Calculated properties

| Compound | Space group | System | Theory | Remark | Theoretical band gap [eV] | experiment |
|---|---|---|---|---|---|---|
| VCo2Zn | P4/mmm | +4.5% shear strain between [110] and [001] | DFT (PBEsol) | - | 0.00 | - |
| BaMg₂O₃ | Immm | ε_biax = -0.8% in the (100) plane | optB88-vdW | - | 3.32 | - |
| CoPtSi | F-43m | on the lattice of IrPtSi | r2SCAN+SOC | - | 0.00 | - |
| CsKTl₂O₂ | Cm | - | DD-r2SCANH | - | 2.82 | - |
| Cu₂ZnSnSe₃Te | Cm | ε_biax = +2.4% in the (001) plane | DFT-LDA | - | 0.00 | - |
| Co₅Al₂ | R3̄m | - | r2SCAN meta-GGA | - | 0.00 | - |
| Sc₂GaN₃ | Immm | ε_biax = +1.2% in the (001) plane | HSE06 hybrid DFT | - | 2.00 | - |
| Sc₃Pd₂Mg | P4/mmm | fixed Sc₃Pd₂Zn cell | DFT-LDA | - | 0.00 | - |
| Al₃PAs₂ | I4̄m2 | at 2 GPa | HSE06 hybrid DFT | - | 2.09 | - |
| Ta₂WAl₃ | R3̄m | fixed Hf₂WAl₃ cell | DFT-LDA | - | 0.00 | - |
| Ga₃Al₂P₃Sb₂ | Imm2 | ε_biax = -2% in the (001) plane | PBE0 | - | 1.44 | - |
| Cs₂PtCl₂Br₂ | Pmm2 | ε_biax = -3% in the (001) plane | rev-vdW-DF2 | - | 1.54 | - |
| Ti₂Nb₂N₃ | C2/m | - | HISS | - | 0.00 | - |
| HfAg₂ | P4/nmm | - | HSE06 hybrid DFT | - | 0.00 | - |
| Ta₂NbTi₃C₃ | P3m1 | fixed Ta₂NbMo₃C₃ cell | HSE06 hybrid DFT | - | 0.00 | - |
| PtLi₂In | P4/mmm | fixed PtAu₂In cell | HSE06 hybrid DFT | - | 0.00 | - |
| TiMnTe₄ | P3̄m1 | - | HSE06 hybrid DFT | - | 0.00 | - |
| PbO | Pnma | at 3 GPa | DD-r2SCANH+SOC | - | 2.51 | PbO (α, P4/nmm) at ambient pressure: band gap = 1.96 eV (direct) |
| Pb₄CdHgS₄Se₂ | P1 | - | HSE12 | - | 1.29 | - |
| CaF2 | Fm-3m | +1.5% uniaxial strain along [110] | HSE06 hybrid DFT | - | 9.38 | unstrained CaF2 (Fm-3m): band gap = 12.0 eV |
| RbNa2Bi | Fm-3m | - | AM05 | - | 0.00 | - |
| YAgOTe | R3̄m | - | AM05 | doubtful: the gap is so narrow that the bands may be crossed or inverted | 0.13 | - |
| CaMgRh₂N₂ | P4/mmm | - | HSE12s | - | 0.00 | - |
| V3Nb3Pt2 | Pmm2 | - | HSE06 hybrid DFT | - | 0.00 | - |
| V₅Ru | Cmmm | - | DFT (PBEsol) | - | 0.00 | - |
| cubic BAs | F-43m | +0.8% uniaxial strain along [110] | DD-RSH-CAM | - | 1.76 | unstrained BAs (zincblende, F-43m): band gap = 1.82 eV |
| Rb₂HgO₂ | I4/mmm | ε_biax = -3% in the (110) plane, all other strains zero | HSE06@PBE | - | 3.57 | - |
| Co₂SbAsS₂ | P2₁ | - | HSE06 hybrid DFT | - | 1.48 | - |
| AgPO₃ | C2/m | fixed AgAsO₃ cell | GW (G₀W₀@HSE06) | - | 2.83 | - |
| Ba₂ZnF₆ | P3̄m1 | - | HSE06 hybrid DFT | - | 8.14 | - |
| Cu₄SSeTe₂ | P3m1 | - | revTPSS | - | 0.00 | - |
| CdGeN2 | I-42d | - | HSE06 hybrid DFT | - | 2.05 | - |